- HfTi3Si2Ge2 in Pmmm: DFT (r2SCAN) mass per unit volume 6.775 g/cc, mean NN distance 2.630 Å, lattice constant a 3.718 Å, b-axis lattice constant 4.581 Å, cell length c 7.532 Å, average distance from the Hf site to its 12 nearest neighbors 2.876 Å
- PtIr3GeSi3 in Pm, +2.4% uniaxial strain along [010]: WC DOS within ~0.2 eV of EF 0.314 states/eV per atom
- BaCaTi2O6 in Imm2, (001) plane strained biaxially by -1%: DFT-PBEsol cell volume per atom 12.1 Å^3/atom
- In4Ga3AlN8 in Pm, (001) plane strained biaxially by -1%: GFN1-xTB (tight binding) cell volume per atom 14.7 Å^3/atom
- Tc2N in P63/mmc: RPBE computed electronic band gap 0.00 eV
- BaSrF2Cl2 in Imma, [001] axis strained uniaxially by +0.75%: DFT (r2SCAN) cell volume per atom 21.7 Å^3/atom
- ZrTiSi4 in Amm2, -1% uniaxial strain along [010]: PET-OMAD-S (machine-learned potential) cell volume per atom 15.1 Å^3/atom
- GaAlAsSb in P3m1, +5.4% shear deformation between [1-100] and [0001]: DFT-PBEsol lowest zone-center optical phonon frequency (negative if imaginary) 45.26 cm^-1
- Ti6TaVC4 in Cm: DFT-PBEsol (remark: doubtful: it includes the strain energy of another functional's geometry) formation energy -0.67 eV/atom
- Ti8C5 in R-3m, (0001) plane strained biaxially by -1.5%: DFT-PBEsol computed electronic band gap 0.00 eV
- HfTa2Nb2N5 in I4mm: SevenNet-0 (machine-learned potential) cell volume per atom 11.1 Å^3/atom
- Co2Ni2Cu4Al7 in P3m1: DFT-PBE total magnetic moment per atom 0.23 Bohr magnetons per atom
- SrLaGaO4 in I4mm, -1.5% biaxial strain in the (100) plane, other dimensions held: DFT-PBE strain energy per atom 6.637 meV/atom, average in-plane stress (tensile positive) -5.396 GPa
- MnNiP in P-62m, -3.6% biaxial strain in the (0001) plane: revTPSS DOS within ~0.2 eV of EF 0.500 states/eV per atom, spin polarization near EF -41.08 %, largest local spin magnetic moment μ_spin 2.159 μ_B
- YTaO4 in P-4m2: MACE-MPA-0 (machine-learned potential) (remark: without LO-TO splitting) maximum zone-center phonon frequency (no LO-TO splitting) 655 cm^-1 [observed: YTaO4 (C2/c): highest zone-centre phonon 825 cm⁻¹ (powder, Raman at room temperature)]
- rock-salt sodium iodide: DFT-PBE conduction-band effective mass 0.28 m0
- lead monoxide (PbO) in P42/mmc: DFT (r2SCAN) Voigt–Reuss–Hill shear modulus 14.74 GPa, E_Hill 41.18 GPa, C11 102.4 GPa, C12 16.48 GPa, C13 59.90 GPa, C33 184.7 GPa
- Al2NP in P3m1, +1% biaxial strain in the (0001) plane: DFT (LDA) (remark: without LO-TO splitting) maximum zone-center phonon frequency (no LO-TO splitting) 651 cm^-1
- FePt3B2 in Fmm2: SevenNet-l3i5 (machine-learned potential) (remark: doubtful: it relaxed to a cell whose proportions differ from the given one's by over 8%) formation energy -0.07 eV/atom
- BeZn2 in Amm2, (100) plane strained biaxially by +1%: MACE-MPA-0 (machine-learned potential) cell volume per atom 12.5 Å^3/atom
- WC-type vanadium monocarbide: DFT-PBEsol lattice constant a 2.806 Å, cell length c 2.654 Å, mass per unit volume 5.778 g/cc, mean NN distance 2.094 Å, shortest bond length from C to its first coordination sphere 2.094 Å, largest C–ligand distance in the first coordination shell 2.094 Å [observed: VC (face-centred cubic, Fm-3m): density 5.77 g/cm³]
- TaSi2CGe2 in P3m1: PET-OMat-S (machine-learned potential) cell volume per atom 15.8 Å^3/atom
- AuPdSnBi in P3m1: MACE-MPA-0 (machine-learned potential) Voigt–Reuss–Hill shear modulus 18.30 GPa, E_Hill 50.82 GPa, C11 97.23 GPa, C12 73.23 GPa, C13 55.94 GPa, C33 118.3 GPa
- Na4GeO3 in Cc: PBEsol0 computed lowest direct bandgap 3.665 eV